Simulation summary

Compound; Symmetry; Method; Result; experiment
B2 nitinol; Pm-3m; r²SCAN+D3; bulk elastic modulus 181 GPa; bulk modulus = 140 GPa (B2)
bismuth thiophosphate; Ibca; revPBE; V/N 28.2 A^3/atom; volume = 24.13 Å³/atom (diffraction)
alpha-CoI2; P-3m1; r²SCAN; "unit-cell parameter a 4.044 Å; lattice constant c 6.913 Å"; a = 3.96, c = 6.65 Å (CdI2 type)
hexagonal lanthanum oxysulfide; P-3m1; revTPSS; "unit-cell parameter a 4.051 Å; lattice constant c 6.941 Å"; a = 4.04 Å (hexagonal)
rock salt magnesium sulfide; Fm-3m; B3LYP; frequency of the q = 0 transverse optical mode 202 cm⁻¹; zone-centre TO phonon = 237 cm⁻¹ (NaCl type)
rhombohedral antimony(III) telluride; -; GGA-PBE; bulk elastic modulus 16 GPa; bulk modulus = 40 GPa (equation of state with B' = 4.0)
orthorhombic copper germanate; -; PBE+D3; "unit-cell parameter a 8.467 Å; unit-cell edge length b 2.980 Å; lattice constant c 4.883 Å"; a = 8.475, b = 2.943, c = 4.802 Å (on the paper's own axes)
rubidium tetrachlorocuprate; Cmce; vdW-DF2; "isotropic modulus of rigidity 7.44 GPa; E (polycrystalline average) 19.6 GPa; isotropic transverse contraction ratio 0.318; single-crystal elastic constant C11 41.1 GPa; single-crystal elastic constant C12 12.9 GPa; single-crystal elastic constant C13 13.0 GPa"; -